When hexagonal YNi4B in P6/mmm is calculated with LDA, the atomic volume is 11.6 A^3/atom. When orthorhombic Sb2S3 in Pnma (uniaxial strain ∥ [010]: -0.75%) is calculated with PBE0, the calculated E_gap is 2.44 eV. Measurements on unstrained Sb2S3 (orthorhombic stibnite, Pnma) find a band gap of 1.7 eV (single crystal, optical absorption). When orthorhombic Sn2PI in Pmc21 (-2.25% equibiaxial strain in (100), other strain components zero) is calculated with LDA (remark: doubtful: it includes the strain energy of another functional's geometry), the E_strain is -7.870 meV per atom. We ran GGA-PBEsol on orthorhombic ScZrVMn in Pmmm (remark: not the ground state) and found that its formation energy from the elements is 0.19 eV atom⁻¹. When hexagonal AlGa3B4N4P4 in P-6m2 (+3% equibiaxial strain in (0001), other strain components zero) is calculated with HSE06@PBE (remark: doubtful: the k-points may have missed a band edge, or a crossing of bands), the calculated E_gap is 0.64 eV. We ran PBE+D3(BJ) on tetragonal Li4BaN2 in I41/amd (under biaxial strain of -0.5% in the (110) plane) (remark: doubtful) and found that its hole effective mass (harmonic mean over directions) is 1.951 m_0. We ran GGA-PBEsol on orthorhombic AuAsF4 in Cmmm and found that its formation energy from the elements is -1.24 eV atom⁻¹. We ran r²SCAN on tetragonal ZrTiN2 in P4/mmm (uniaxial [001] strain of +1%, laterally clamped) and found that its calculated E_gap is 0.00 eV. When tetragonal Ba2TiSnO6 in P4/mmm (under biaxial strain of +0.8% in the (001) plane) is calculated with SCAN, the calculated minimum direct energy gap is 3.171 eV. When trigonal Sn3S2Se in P-3m1 is calculated with GGA-PBE (remark: without LO-TO splitting), the maximum zone-center phonon frequency (no LO-TO splitting) is 217 cm^-1. We ran GGA-PBE on rhombohedral Ge3Si3N8 in R3 (-4.5% equibiaxial strain in (0001), other strain components zero) and found that its CBM effective mass is 0.74 m_0. We ran GGA-PBEsol on BaSrO2 in P4/mmm (remark: without LO-TO splitting) and found that its maximum zone-center phonon frequency (no LO-TO splitting) is 290 cm^-1. When cubic BaZrO3 in Pm-3m is calculated with GGA-PBEsol (remark: without LO-TO splitting), the maximum zone-center phonon frequency (no LO-TO splitting) is 502 cm^-1. When it is measured, the highest zone-centre phonon is 516 cm⁻¹ (cubic perovskite, single crystal, infrared reflectivity with Kramers-Kronig analysis). When rhombohedral MoReS2Se2 in R3m is calculated with PBE+D3(BJ), the formation energy from the elements is -0.53 eV atom⁻¹. When trigonal Ta2TiC3 in P-3m1 (under biaxial strain of -0.75% in the (11-20) plane) is calculated with SevenNet-l3i5 (machine-learned potential), the E_strain is 2.115 meV per atom and the direction-averaged in-plane stress σip (positive for tension) is -4.170 GPa. When RuCoNiSi6 in P3m1 (+3% biaxial strain in the (0001) plane) is calculated with GGA-PBEsol, the length of lattice vector a is 3.918 angstrom, the c lattice constant is 9.374 angstrom, the calculated density is 5.159 g/cm³, the mean distance to the closest neighbouring atom is 2.338 angstrom, the shortest Si–X distance (X in the first shell) is 2.257 angstrom and the maximum distance from Si to its first-shell neighbors is 2.863 angstrom. When ZrTiCr2Fe2 in Amm2 is calculated with GGA-PBE, the atomic volume is 13.8 A^3/atom. When cubic Sn3As2 in Pn-3m (at p = 1.5 GPa) is calculated with GGA-PBEsol, the length of lattice vector a is 6.621 angstrom, the calculated density is 5.788 g/cm³, the mean distance to the closest neighbouring atom is 2.867 angstrom, the shortest Sn–X distance (X in the first shell) is 2.867 angstrom, the maximum distance from Sn to its first-shell neighbors is 2.867 angstrom and the volume change is -2.922 %. We ran GGA-PBE on tetragonal Hf10MnSb5 in I422 and found that its atomic volume is 21.1 A^3/atom. We ran GGA-PBE on wurtzite GaN (+3.6% equibiaxial strain in (0001), other strain components zero) and found that its frequency of the lowest Γ-point optical mode (negative values denote imaginary frequencies) is 137.1 cm^-1. When alpha-quartz SiO2 in P3221 (under biaxial strain of -4.5% in the (0001) plane) is calculated with PBEsol+D3(BJ), the atomic volume is 11.4 A^3/atom. Measurements on unstrained SiO2 (P3221) find a volume of 12.57 Å³/atom (diffraction). We ran GGA-PBE on monoclinic LuScSi2O7 in C2 and found that its atomic volume is 12.3 A^3/atom. When tetragonal Sr2ZrSnO6 in P4/m (under biaxial strain of -1% in the (001) plane) is calculated with GGA-PBEsol, the atomic volume is 13.3 A^3/atom. We ran GGA-PBE on Ge3Si in C2/m (remark: without LO-TO splitting) and found that its maximum zone-center phonon frequency (no LO-TO splitting) is 436 cm^-1.